DFT results

At the r²SCAN+U level, CrVO4-type TiPO4 (Cmcm) shows a volume per atom of 11.3 Å^3/atom. As measured, TiPO4 (Cmcm) has a volume of 11.09 Å³/atom (diffraction).
At the r²SCAN+rVV10 level, CaAg2 intermetallic (Imma, orthorhombic) shows a volume per atom of 22.6 Å^3/atom. When CaAg2 (Imma) is measured, the volume is 23.05 Å³/atom (diffraction).
According to DFT (r2SCAN), tantalum vanadium germanide (TaVGe2) (Cmmm, orthorhombic) has a volume per atom of 15.3 Å^3/atom.
According to DFT (r2SCAN), YZrIrO6 (P21/c) has a volume per atom of 11.9 Å^3/atom.
According to r²SCAN+rVV10, AsTeF (P-1, triclinic) has a volume per atom of 23.1 Å^3/atom.
At the r²SCAN+rVV10 level, GeTeSe (P21/m, monoclinic) shows a volume per atom of 26.0 Å^3/atom.
At the DFT (r2SCAN) level, Ca3RuO5 (P21) shows a volume per atom of 13.4 Å^3/atom.
According to r²SCAN+U, niobium vanadium oxide (Nb2VO5) (P21/c, monoclinic) has a volume per atom of 11.3 Å^3/atom.
At the DFT (r2SCAN) level, NbO2F (Cc, monoclinic) shows a volume per atom of 17.2 Å^3/atom.
At the r²SCAN+rVV10 level, bismuth telluride (Bi4Te5) (P21/m, monoclinic) shows a volume per atom of 35.0 Å^3/atom.
At the DFT (r2SCAN) level, zirconium niobium molybdenum nitride (ZrNbMoN2) (P4/nmm, tetragonal) shows a volume per atom of 12.3 Å^3/atom.
According to DFT (r2SCAN), Cr7Ge (P21/m) has a volume per atom of 13.4 Å^3/atom.
At the r²SCAN+rVV10 level, copper platinum chromium sulfide (CuPt3CrS5) (P-1, triclinic) shows a volume per atom of 17.6 Å^3/atom.
At the DFT (r2SCAN) level, TcSiO4 (Cmmm, orthorhombic) shows a volume per atom of 9.3 Å^3/atom.
According to hybrid DFT (HSE06), NbOF (P-1, triclinic) has a volume per atom of 13.9 Å^3/atom.
According to DFT-PBEsol, chromium aluminum carbide (CrAl4C4) (P21/m, monoclinic) has a volume per atom of 10.8 Å^3/atom.
According to DFT (r2SCAN), BeSiP2 (I-42d) has a volume per atom of 16.7 Å^3/atom.
According to r²SCAN+U, lithium manganese rhodium oxide (Li7Mn9Rh7O32) (R3m, rhombohedral) has a volume per atom of 10.4 Å^3/atom.
According to DFT (r2SCAN), Mn2Ga2Sn3Si2 (I4/mmm) has a volume per atom of 18.0 Å^3/atom.
At the DFT (r2SCAN) level, TiGeSi (Cmcm, orthorhombic) shows a volume per atom of 15.1 Å^3/atom.
According to HSEsol, Cs4Sb2IBrCl10 (P4/mmm) has a volume per atom of 33.4 Å^3/atom.
According to DFT (r2SCAN), Cs2Ca9S9BrCl (P4/mmm, tetragonal) has a volume per atom of 27.2 Å^3/atom.
According to r²SCAN+rVV10, InGeSe (R-3m, rhombohedral) has a volume per atom of 27.3 Å^3/atom.
According to r²SCAN+rVV10, BeSi2Sb2 (I-4, tetragonal) has a volume per atom of 23.4 Å^3/atom.